Al2W3O12 (aluminum tungsten oxide) (Pbcn) / BEEF-vdW (remark: without LO-TO splitting) / highest zone-center phonon 1019 cm⁻¹
rock-salt EuS / rVV10 (remark: without LO-TO splitting) / highest zone-center phonon 207 cm⁻¹; vs lab value: zone-centre TO phonon = 178 cm⁻¹ (300 K)
Cu3N (Pm-3m) / PBEsol (remark: without LO-TO splitting) / highest zone-center phonon 672 cm⁻¹; vs lab value: Cu3N (cubic anti-ReO3, Pm-3m): highest zone-centre phonon = 629.1 cm⁻¹ (film, FTIR reflectivity and transmissivity)
rock-salt RbI (Fm-3m) / PBE+D3 (remark: without LO-TO splitting) / highest zone-center phonon 76 cm⁻¹; vs lab value: RbI (Fm-3m): highest zone-centre phonon = 76 cm⁻¹ (film, far-infrared transmission)
sylvanite AgAuTe4 / r2SCAN+rVV10 (remark: without LO-TO splitting) / highest zone-center phonon 172 cm⁻¹; vs lab value: highest zone-centre phonon = 158 cm⁻¹ (300 K, polarized Raman)
SrFe2As2 (strontium iron arsenide) (I4/mmm) / r2SCAN0 (remark: without LO-TO splitting) / highest zone-center phonon 258 cm⁻¹; vs lab value: highest zone-centre phonon = 264 cm⁻¹ (tetragonal ThCr2Si2 type, 300 K, polarized Raman scattering)
portlandite Ca(OH)2 / PET-OMat, harmonic, on a structure that the potential relaxed and DFT didn't (remark: without LO-TO splitting) / highest zone-center phonon 3738 cm⁻¹; vs lab value: highest zone-centre phonon = 3640 cm⁻¹ (portlandite, powder, FTIR transmittance in KBr pellet)
Ca12Al14O33 (calcium aluminum oxide) (I-4) / optB86b-vdW (remark: without LO-TO splitting) / highest zone-center phonon 911 cm⁻¹
NiWO4 (P2/c) / LDA (remark: without LO-TO splitting) / highest zone-center phonon 826 cm⁻¹; vs lab value: highest zone-centre phonon = 892 cm⁻¹ (monoclinic wolframite, single crystal, 300 K, polarized Raman scattering)
chalcopyrite CuInS2 (I-42d) / r2SCAN, harmonic (remark: without LO-TO splitting) / highest zone-center phonon 320 cm⁻¹; vs lab value: highest zone-centre phonon = 328 cm⁻¹ (infrared spectroscopy)
double perovskite Cs2NaFeCl6 (Fm-3m) / revPBE+D3 (remark: without LO-TO splitting) / highest zone-center phonon 275 cm⁻¹; vs lab value: highest zone-centre phonon = 299.7 cm⁻¹ (single crystal, 110 K, polarised Raman scattering)
pyrochlore La2Hf2O7 (Fd-3m) / rev-vdW-DF2 (remark: without LO-TO splitting) / highest zone-center phonon 749 cm⁻¹; vs lab value: highest zone-centre phonon = 755 cm⁻¹ (pyrochlore, powder, highest Raman-active mode, F2g, Raman spectroscopy)
BiTeI (P3m1) / MS2 (remark: without LO-TO splitting) / highest zone-center phonon 152 cm⁻¹; vs lab value: highest zone-centre phonon = 150 cm⁻¹ (trigonal layered ambient-pressure phase, single crystal, polarised Raman spectroscopy)
pyrophanite (MnTiO3) (R-3) / optB86b-vdW (remark: without LO-TO splitting) / highest zone-center phonon 630 cm⁻¹; vs lab value: highest zone-centre phonon = 684 cm⁻¹ (ilmenite, ceramic, 300 K, Raman spectroscopy)
YVO4 (yttrium vanadium oxide) (I41/amd) / PBE+U (remark: without LO-TO splitting) / highest zone-center phonon 876 cm⁻¹; vs lab value: highest zone-centre phonon = 892 cm⁻¹ (Raman scattering)
HoPO4 (I41/amd) / LDA (remark: without LO-TO splitting) / highest zone-center phonon 1069 cm⁻¹; vs lab value: highest zone-centre phonon = 1057 cm⁻¹ (Raman)
SbSeI (Pnma) / r2SCANh (remark: without LO-TO splitting) / highest zone-center phonon 228 cm⁻¹; vs lab value: SbSeI (Pnma): highest zone-centre phonon = 206 cm⁻¹ (film, Raman scattering)
rock-salt KF / SCAN (remark: without LO-TO splitting) / highest zone-center phonon 199 cm⁻¹; vs lab value: highest zone-centre phonon = 185.8 cm⁻¹
Ag2WO4 (silver tungsten oxide) (Pnn2) / HSE06 (remark: without LO-TO splitting) / highest zone-center phonon 923 cm⁻¹; vs lab value: Ag2WO4 (Fd-3m): highest zone-centre phonon = 912 cm⁻¹ (powder, micro-Raman)
c-BN / optB88-vdW (remark: without LO-TO splitting) / highest zone-center phonon 1023 cm⁻¹; vs lab value: highest zone-centre phonon = 1055 cm⁻¹ (zinc blende, UV Raman)
AlB2-type MgB2 / SCAN (remark: without LO-TO splitting) / highest zone-center phonon 702 cm⁻¹
zircon-type ScPO4 (I41/amd) / HSEsol (remark: without LO-TO splitting) / highest zone-center phonon 1116 cm⁻¹
rock-salt BaSe / BEEF-vdW (remark: without LO-TO splitting) / highest zone-center phonon 99 cm⁻¹; vs lab value: highest zone-centre phonon = 100 cm⁻¹ (infrared reflection TO mode)
LiV3O8 (lithium vanadium oxide) (P21/m) / HSE06 (remark: without LO-TO splitting) / highest zone-center phonon 1115 cm⁻¹